According to LDA, a neutral Te vacancy defect (next to 3 Bi and 3 Ge) in a sheet of GeBiSbTe4 (28-atom cell) (remark: doubtful) has an ionization energy of 5.33 eV. At the LDA level, a sheet of 2H-WSSe (P63mc) (2 layers) (remark: doubtful) shows an ionization energy of 4.64 eV. According to LDA, SnSiO$_{4}$(010) surface (#65) (6.5 Å thick film) has an ionization energy of 7.72 eV. According to PBE+D3(BJ), a two-dimensional crystal of γ-GaSe (#160) (4 layers thick) (remark: doubtful) has an ionization energy of 5.24 eV. Experiment gives GaSe (P-6m2) an ionisation energy of 5.4 eV (ultraviolet photoemission in ultrahigh vacuum).